Within PBE+D3(BJ), CaHBr (space group P4/nmm) is found to have a cell volume per atom of 19 Å3/atom. Experimentally, CaHBr (P4/nmm) has a volume of 19.62 Å³/atom (diffraction).

The (100) surface of Pd3Cu (space group I4/mmm) (7.6 Å film) was studied in LDA, where its computed E$_g$ equals 0.0 eV.

Within HSE06, vanadium at the W position in a sheet of tungsten disulfide (14.3% V doping) (remark: doubtful) is found to have a net spin magnetic moment per cell of 1 Bohr magnetons.

Within PBE, a (110) slab of HfSiTe$_4$ (space group Cmc2$_1$) (3.8 Å slab) is found to have a computed lowest direct bandgap of 1.449 eV.

Sr at the La position (8-fold site) in lanthanum antimonide La$_5$Sb$_3$ (space group P6$_3$/mcm) (sublattice concentration 1/20) was studied in PBE, where its density of states within about 0.4 eV of the Fermi energy equals 1.041 states/eV per atom.

A (11$\bar{2}$0) slab of gallium aluminum arsenide GaAl$_2$As$_3$ (space group P3m1) (6.0 Å slab) was studied in HSE06@PBE, where its ionization energy equals 5.6 eV.

An ultrathin sheet of r-boron nitride (number of layers: 2) was studied in r2SCAN+rVV10 (remark: doubtful), where its ionization energy equals 6.0 eV.

The (110) surface of zinc-blende AlP (space group F-43m) (5.8 Å film) was studied in PET-OMat-S (machine-learned potential), where its specific surface energy equals 0.9 J/m².

A (110) slab of zinc-blende cadmium sulfide (space group F$\bar{4}$3m) (10.4 Å slab) was studied in PBE0@PBE, where its computed E$_g$ equals 3.2 eV. In experiments on bulk CdS (sphalerite, F-43m), the band gap is 2.42 eV (298 K).

An ultrathin sheet of titanium disulfide (space group P$\bar{3}$m1) (number of layers: 5) was studied in LDA, where its cleavage energy equals 0.4 J/m².

Tl substituting for Cs in CsKF2 (space group P4/mmm) (1 in 8) was studied in PBE, where its energy of substitution equals 1.7 eV.

Within PBE0@PBE, a (11$\bar{2}$0) slab of Mg$_3$SSe$_2$ (space group P3m1) (6.2 Å slab) is found to have a computed E$_g$ of 4.4 eV.

A neutral Al-on-Ga antisite (site 3 of 4) in Ga4AlAs5 (space group R3m) (40-atom cell) was studied in PBEsol, where its computed max. energy gap near E$_F$ equals 0.625 eV and its computed highest occupied to lowest unoccupied eigenvalue gap equals 0.625 eV. Measurements on Al0.2Ga0.8As (alloy, F-43m) find a band gap of 1.7 eV (film, host layers of quantum well solar cell).

SnSeS (space group P1) was studied in HSE06@PBE, where its computed E$_g$ equals 1.4 eV. In experiments on SnSeS (alloy, P-3m1), the band gap is 1.59 eV (nanostructure, diffuse reflectance).

Within LDA, neutral antisite Ru on the P sublattice in filled skutterudite EuRu$_4$P$_{12}$ (34-site supercell, all Δμ = 0 relative to the elemental phases) is found to have a ΔE$_f$ of 3.3 eV.

Within PBE, a (110) slab of Ru$_2$GaAl intermetallic (space group P4/mmm) (6.3 Å slab) is found to have a density of states within about 0.2 eV of the Fermi energy of 0.979 states/eV per atom.